Computed values

- Li (Fm-3m): DFT (PBE) density of electronic states g(E) within roughly 0.4 eV on either side of the Fermi level 0.509 states/eV per atom, ħω_p (directional average) 6.653 eV, direction-averaged resistivity scaling figure of merit (ρ$_{0λ}$) 9.340 10⁻¹⁶ Ω m² [lab value: Li (Im-3m): plasma energy = 6.4 eV (Drude fit to optical data)]
- ordered Al$_{0.3}$In$_{0.5}$Ga$_{0.2}$As (Pm): PET-OMAD-S+D3(BJ) (machine-learned potential) heat of formation -0.21 eV/atom
- beta-InSe (P63/mmc), sheet, 3 layers: HSE06@PBE electron affinity χ 4.48 eV [lab value: InSe (layered, R3m): electron affinity = 4.45 eV (few layers)]
- ordered Sc$_{0.25}$Al$_{0.75}$N (Pm$\bar{3}$m): r2SCAN meta-GGA mean atomic volume 9.2 Å³ per atom